Calculated properties

orthorhombic holmium cobaltite [#62] / r²SCAN+D4 / formation energy from the elements -2.71 eV per atom
orthorhombic BaNaP₃O₉ [#19] / MS2 / formation energy from the elements -2.50 eV per atom
orthorhombic Gd₂Ba₃P₄S₁₆ [#60] / r²SCAN+D4 / formation energy from the elements -1.39 eV per atom
α-copper(I) thiocyanate / r2SCAN / a 6.573 Å / b-axis length 10.957 Å / c-axis length 7.131 Å; vs observed: a = 6.662, b = 10.994, c = 7.224 Å (diffraction, on the paper's own axes)
B2 nickel monoaluminide [#221] / PBE0 / volume per atom 11.8 Å³/atom; vs observed: volume 11.96 Å³/atom (diffraction)
orthorhombic tungsten ditelluride [#31] / B3LYP (remark: it relaxed far from the starting structure) / formation energy from the elements -0.10 eV per atom; vs observed: formation enthalpy -38 kJ/mol (single crystal, 298.15 K, fluorine combustion calorimetry)
scheelite lithium lutetium fluoride / vdW-DF3-opt2 / a 5.130 Å / c-axis length 10.562 Å; vs observed: a = 5.132, c = 10.59 Å (scheelite type)
orthorhombic barium manganese fluoride [#36] / PBE0 / elastic constant C33 73.9 GPa / elastic constant C44 19.8 GPa / elastic constant C66 21.5 GPa
Heusler SnTiNi₂ / BLYP / formation energy from the elements -0.30 eV per atom; vs observed: formation enthalpy -187 kJ/mol (298 K, direct reaction calorimetry)
rhombohedral antimony telluride [#166] / r²SCAN+rVV10 (remark: without LO-TO splitting) / highest phonon wavenumber at q = 0 (without LO–TO splitting) 172 cm-1; vs observed: highest zone-centre phonon 165 cm⁻¹ (rhombohedral, Raman spectroscopy)
C14 TiCr2 [P63/mmc] / vdW-DF2 / a 4.958 Å / c-axis length 7.932 Å; vs observed: a = 4.9, c = 7.927 Å (hexagonal, high-temperature form)
ErPO4 [I41/amd] / r2SCAN / highest phonon frequency as q → 0 including the nonanalytic term 1191 cm-1
tetragonal Nb₅Ge₃ / r2SCAN / formation energy from the elements -0.55 eV per atom
La3Si2 [P4/mbm] / r²SCAN0 / formation energy from the elements -0.79 eV per atom
NaCl-type thorium mononitride / r²SCAN-L / formation energy from the elements -1.70 eV per atom; vs observed: formation enthalpy -379 kJ/mol (298.15 K, derived from the decomposition pressure of Th3N4)
KSbSe2 [P-1], on the r2SCAN+rVV10 structure / r²SCAN0 / calculated electronic band gap 2.90 eV
cubic GaZrPd₂ [#225] / revTPSS / a 6.377 Å; vs observed: a = 6.375 Å (polycrystal, powder XRD)
orthorhombic cesium hydroxide [#36] / revTPSS / volume per atom 18.7 Å³/atom
tetragonal CuSr₂O₂Br₂ [#139] / r²SCAN+U+rVV10 / formation energy from the elements -2.25 eV per atom
rutile magnesium fluoride [#136] / MS2 / formation energy from the elements -3.54 eV per atom; vs observed: formation enthalpy -1124.2 kJ/mol, or -3.8839 eV/atom (sellaite, 298.15 K)
FeSi-type GaPd / revTPSS / a 4.877 Å; vs observed: a = 4.89 Å (FeSi type)
Ba5Nb4O15 [P-3m1] / LDA / formation energy from the elements -3.30 eV per atom
cubic ruthenium diselenide / PBE+D3 / volume per atom 17.4 Å³/atom; vs observed: volume 17.41 Å³/atom (diffraction)
rhombohedral bismuth telluride / HSEsol (remark: the highest of several in any direction) / Γ-point LO phonon wavenumber 149 cm-1
triclinic copper tungstate [#2] / B3LYP / a 4.891 Å / b-axis length 4.931 Å / c-axis length 6.092 Å / unit-cell parameter α 86.72 degrees / beta 78.59 degrees / angle between the a and b axes 85.21 degrees; vs observed: a = 4.709, b = 5.845, c = 4.884 Å (triclinic cuproscheelite, powder x-ray diffraction, on the paper's own axes)
tetragonal thorium oxytelluride [#129] / SCAN / a 4.130 Å / c-axis length 7.646 Å; vs observed: a = 4.128, c = 7.558 Å (diffraction)
Pd2In3 [P-3m1] / BEEF-vdW / a 4.647 Å / c-axis length 5.688 Å; vs observed: a = 4.53, c = 5.5 Å (D5_13 type)
rock-salt CoO [Fm-3m] / r2SCAN / local spin moment on Co 2.51 μ_B; vs observed: ordered moment 3.8 μB (for Co, bulk)
Rb3Nb2AsSe11 [Cc] / MS2 / volume per atom 30.2 Å³/atom; vs observed: volume 29.12 Å³/atom (diffraction)
trigonal dichromium nitride [#162] / PBE0 / formation energy from the elements -0.27 eV per atom; vs observed: formation enthalpy -25.2 kcal/mol (hexagonal)
Mo2BC [Cmcm] / PBE0 / bulk modulus 358 GPa
NaVSi2O6 [C2/c] / optB86b-vdW / volume per atom 10.7 Å³/atom; vs observed: volume 10.70 Å³/atom (diffraction)